{"formula": "AlF6LiSr (LiSAF)", "xc": "PBE0", "lattice parameter a [Å]": 5.094, "unit-cell parameter c [Å]": 10.288, "experimental value": "a = 5.084, c = 10.21 Å (LiCaAlF6 type)"}
{"formula": "LiO8V3", "sg": "P21/m, #11", "xc": "AM05", "lattice parameter a [Å]": 6.847, "unit-cell parameter b [Å]": 3.551, "unit-cell parameter c [Å]": 11.764, "angle β between lattice vectors a and c [deg]": 104.96}
{"formula": "perovskite F3KNi", "sg": "Pm-3m, #221", "xc": "vdW-DF2", "lattice parameter a [Å]": 4.105, "experimental value": "a = 4.012 Å (cubic perovskite, X-ray diffraction)"}
{"formula": "YInO3", "sg": "P63cm", "xc": "BLYP", "lattice parameter a [Å]": 6.409, "unit-cell parameter c [Å]": 12.482, "experimental value": "a = 6.26, c = 12.249 Å (diffraction)"}
{"formula": "Li2In2SiSe6", "sg": "Cc", "xc": "optB86b-vdW", "lattice parameter a [Å]": 12.707, "unit-cell parameter b [Å]": 7.362, "unit-cell parameter c [Å]": 12.662, "angle β between lattice vectors a and c [deg]": 110.07, "experimental value": "a = 12.621, b = 7.379, c = 12.58 Å (single crystal, 296 K, single-crystal diffraction, on the paper's own axes)"}
{"formula": "L12 IrMn3", "sg": "Pm-3m, #221", "xc": "PBEsol", "lattice parameter a [Å]": 3.621, "experimental value": "a = 3.794 Å (γ', ordered Cu3Au type)"}
{"formula": "Cu2O5S2Sc2Sr3", "sg": "I4/mmm, #139", "xc": "PBEsol", "lattice parameter a [Å]": 4.042, "unit-cell parameter c [Å]": 25.620, "experimental value": "a = 4.07, c = 26.02 Å (powder X-ray diffraction)"}
{"formula": "CCr2Ga", "sg": "P63/mmc, #194", "xc": "HSE06", "lattice parameter a [Å]": 2.991, "unit-cell parameter c [Å]": 12.890, "experimental value": "a = 2.88, c = 12.61 Å"}
{"formula": "Bi3FeMo2O12", "sg": "C2/c", "xc": "r2SCAN+D3", "remark": "D3 may have made this false", "lattice parameter a [Å]": 16.868, "unit-cell parameter b [Å]": 11.584, "unit-cell parameter c [Å]": 5.260, "angle β between lattice vectors a and c [deg]": 107.50}
{"formula": "full-Heusler Ru2SiV", "xc": "SCAN", "lattice parameter a [Å]": 5.875}
{"formula": "NaTl-type AlLi", "xc": "HSEsol", "lattice parameter a [Å]": 6.309, "experimental value": "a = 6.37 Å (δ, cubic)"}
{"formula": "monoclinic O49W18", "xc": "r2SCAN+D3", "lattice parameter a [Å]": 14.029, "unit-cell parameter b [Å]": 3.781, "unit-cell parameter c [Å]": 17.694, "angle β between lattice vectors a and c [deg]": 110.65, "experimental value": "a = 18.318, b = 3.783, c = 14.028 Å (diffraction structure refinement, on the paper's own axes)"}
{"formula": "fcc Ca", "xc": "revPBE", "lattice parameter a [Å]": 5.601, "experimental value": "a = 5.582 Å (α cF4)"}
{"formula": "chalcopyrite AlCuSe2", "sg": "I-42d, #122", "xc": "PBE0", "lattice parameter a [Å]": 5.634, "unit-cell parameter c [Å]": 11.039, "experimental value": "a = 5.6, c = 10.9 Å (experimental value quoted from Hahn et al.)"}
{"formula": "SeZn", "xc": "AM05", "lattice parameter a [Å]": 5.654, "experimental value": "a = 5.668 Å (300 K)"}
{"formula": "phenakite-type Li2MoO4", "xc": "optB88-vdW", "lattice parameter a [Å]": 14.364, "unit-cell parameter c [Å]": 9.590, "experimental value": "a = 14.318, c = 9.576 Å (150 K, diffraction)"}
{"formula": "fersmite (CaNb2O6)", "xc": "r2SCAN+D4", "lattice parameter a [Å]": 14.973, "unit-cell parameter b [Å]": 5.752, "unit-cell parameter c [Å]": 5.207, "experimental value": "a = 14.986, b = 5.748, c = 5.225 Å (powder, X-ray diffraction, on the paper's own axes)"}
{"formula": "β-Ga2Se3", "sg": "Cc, #9", "xc": "r2SCANh", "lattice parameter a [Å]": 6.714, "unit-cell parameter b [Å]": 11.805, "unit-cell parameter c [Å]": 6.679, "angle β between lattice vectors a and c [deg]": 108.56, "experimental value": "a = 6.661, b = 11.652, c = 6.649 Å (X-ray powder diffraction, on the paper's own axes)"}
{"formula": "Cl4W", "sg": "C2/m, #12", "xc": "AM05", "lattice parameter a [Å]": 17.699, "unit-cell parameter b [Å]": 6.436, "unit-cell parameter c [Å]": 11.463, "angle β between lattice vectors a and c [deg]": 130.45, "experimental value": "a = 11.782, b = 6.475, c = 8.062 Å (single crystal, single-crystal X-ray diffraction, on the paper's own axes)"}
{"formula": "Br2Hg3Se2", "sg": "C2/m, #12", "xc": "revPBE+D3", "lattice parameter a [Å]": 17.433, "unit-cell parameter b [Å]": 9.150, "unit-cell parameter c [Å]": 9.987, "angle β between lattice vectors a and c [deg]": 90.36, "experimental value": "a = 17.529, b = 9.408, c = 9.775 Å (on the paper's own axes)"}
{"formula": "Rh3Th7", "sg": "P63mc, #186", "xc": "PBEsol", "lattice parameter a [Å]": 9.898, "unit-cell parameter c [Å]": 6.195, "experimental value": "a = 10.02 Å (D10_2)"}
{"formula": "Ir2S3", "sg": "Pbcn", "xc": "revPBE", "lattice parameter a [Å]": 8.567, "unit-cell parameter b [Å]": 6.083, "unit-cell parameter c [Å]": 6.216}
{"formula": "C15 Bi2Cs", "xc": "r2SCAN+rVV10", "lattice parameter a [Å]": 9.688, "experimental value": "a = 9.746 Å (C15)"}
{"formula": "CaSiN2", "sg": "Pbca", "xc": "OFR2", "lattice parameter a [Å]": 5.106, "unit-cell parameter b [Å]": 10.159, "unit-cell parameter c [Å]": 14.824, "experimental value": "a = 5.123, b = 10.207, c = 14.823 Å (150 K, diffraction, on the paper's own axes)"}